Simulation summary

* LiNiO4Sn (space group Imma): r2SCAN+U (remark: the crystal is unstable) energy to give off O2 -0.62 eV per molecule
* F8Nb2O (space group C2/m): HSE06 calculated least direct gap 4.84 eV, calculated band gap with spin-orbit coupling 4.81 eV
* ZnBeSi2N4 (space group I-4), interstitial Co: r2SCAN, against HSE06's band edges defect's donor level, below the conduction-band bottom 0.46 eV, defect's acceptor level, above the valence-band top 4.32 eV, defect's deepest level, from the nearer band edge 2.11 eV
* TlLaTe4 (space group P4/nbm), (001) surface: r2SCAN ionization potential 3.91 eV
* NbTc2Zr (space group Fm-3m): r2SCAN mean energy of a set of vacancies 2.33 eV
* Ni3Sn (space group P63/mmc), (11-20) surface, treated as non-magnetic: PBEsol work function 4.37 eV
* O2SrTl2 (space group R-3m): HSE06 calculated band gap 2.42 eV
* MnNa2Se2 (space group Ibam): r2SCAN energy of formation -1.19 eV per atom
* Ruddlesden-Popper strontium orthotitanate, treated as non-magnetic: r2SCAN calculated band gap 2.43 eV [experiment: Sr2TiO4 (K2MgF4-type layered perovskite, I4/mmm): band gap 3.46 eV (powder, diffuse reflectance spectroscopy)]
* CdCu2S2Se2Sn (space group C2), H in an interstitial position: r2SCAN, against HSE06's band edges formation energy of interstitial H⁺ at the valence-band top 0.89 eV
* Ba2SnTe3 (space group Pnma): HSE06 calculated band gap 2.10 eV
* Sr2Sb (space group R-3m): vdW-DF3-opt2 volume 47.3 Å³ per atom [experiment: Sr2Sb (I4/mmm): volume 36.29 Å³/atom (diffraction)]
* LaLiO2 (space group P21/c): DD-RSH-CAM with spin-orbit coupling calculated band gap 6.39 eV
* Fe3Ir5 (space group Cmmm), temperature: 1600: PET-OMat corrected by r2SCAN difference between the largest and the smallest expansion along the cell's axes, from 300 K to 1600 K, in dynamics under a potential corrected by DFT 2.4 10⁻⁶/K
* AgF6LiTi (space group P321): r2SCAN density 3.89 g/cm³, energy above competing phases 22 meV/atom, cohesive energy 4.63 eV/atom
* lanthanum gallium garnet (La3Ga5O12) (space group Ia-3d): HSE06 (on a learned potential's structures, which DFT didn't relax again where its forces were small, with any size correction from that potential's own relaxations, and in HSE06's lattice) migration barrier for interstitial Cu along the easiest path, by HSE06 0.36 eV